Q: What does vdW-DF3-opt2 give for Rb$_2$LiCoCl$_6$(11$\bar{2}$0) (P$\bar{3}$m1) (film 13.7 angstroms in thickness)?
A: The theoretical E$_g$ (direct) is 0.951 eV.

Task: estimate the HSE06 hybrid DFT result for neutral Cu in an interstitial position in ordered Mg$_{0.2}$Zn$_{0.8}$S$_{0.6}$Te$_{0.4}$ (Cm) (30 atoms per supercell).
Answer: theoretical largest energy gap near the Fermi level 0.931 eV and theoretical E$_{LUMO}$ − E$_{HOMO}$ 0.000 eV

Task: estimate the r2SCAN meta-GGA result for PtAgO$_2$(0 0 1) (P2/m) (film 8.4 angstroms in thickness).
Answer: mean nearest-neighbor separation 2.031 Å, film thickness t from the outermost nuclear positions 6.709 Å and minimum nearest-neighbour distance 1.988 Å

Task: estimate the HSEsol result for V$_5$Cr$_4$Ni(1 1 0) (P4/mmm) (film 8.2 angstroms in thickness).
Answer: theoretical bandgap 0.00 eV

Task: estimate the r2SCAN meta-GGA result for TlFeBr4 (Pnna) (remark: not the ground state).
Answer: ΔE$_f$ -0.97 eV per atom

Task: estimate the DFT-LDA result for Cs2KI3 (P-3m1).
Answer: cell volume per atom 47.1 Å³/atom

Q: What does r²SCAN+SOC give for Ag$_3$Cu$_2$ (P4/mmm)?
A: The theoretical bandgap is 0.00 eV.

Task: estimate the r2SCAN meta-GGA result for Sc$_2$Pd$_3$Al(10$\bar{1}$0) (P$\bar{3}$m1) (film 3.9 angstroms in thickness).
Answer: workfunction 3.67 eV

Q: What does DFT (PBEsol) give for the (100) surface of Pd3Te2 (Cmcm) (3.9 Å film)?
A: The theoretical bandgap is 0.00 eV.

Task: estimate the HSE06 hybrid DFT result for NbMo$_2$(1 1 0) (I4/mmm) (film 13.4 angstroms in thickness).
Answer: theoretical bandgap 0.00 eV

Q: What does v2-sregTM give for rhombohedral Ni3Se2 (R32)?
A: The density of electronic states g(E) within roughly 0.2 eV on either side of the Fermi level is 0.432 states/eV per atom.

Q: What does r²SCAN+rVV10 give for Mg at the In position in InFeB$_2$O$_6$ (R$\bar{3}$) (1 of 7 replaced) (remark: not the ground state)?
A: The net μ$_{spin}$ per cell is 34 μB and the highest spin magnetic moment among all atomic sites is 4.104 μB.

Q: What does DFT-LDA give for the (100) surface of WMoCr (P4/nmm) (6.1 Å film) (remark: doubtful: it includes the strain energy of another functional's geometry)?
A: The surface energy per unit area is 3.73 J/m2.

Q: What does r2SCAN meta-GGA give for a neutral O interstitial in YAu2Al2 (I4/mmm) (25-atom cell, from the pure elements)?
A: The formation enthalpy is -2.65 eV.

Experimentally, ZrAl3 (I4/mmm) has a formation enthalpy of -206.4 kJ/mol (D023 tetragonal (tI16), 298 K, solution calorimetry in liquid Al).
Q: What does DFT-LDA give for D023 ZrAl$_3$ (I4/mmm) (remark: doubtful: it includes the strain energy of another functional's geometry)?
A: The ΔE$_f$ is -0.52 eV per atom.

Task: estimate the SCAN+rVV10 result for Mo at the Rh position (4-fold site) in MnRh$_5$Se$_8$ (I$\bar{4}$m2) (1 of 10 replaced) (remark: doubtful).
Answer: density of electronic states g(E) within roughly 0.4 eV on either side of the Fermi level 0.451 states/eV per atom, spin polarization near E$_F$ -0.89 %, net μ$_{spin}$ per cell 8.55 μB and highest spin magnetic moment among all atomic sites 3.970 μB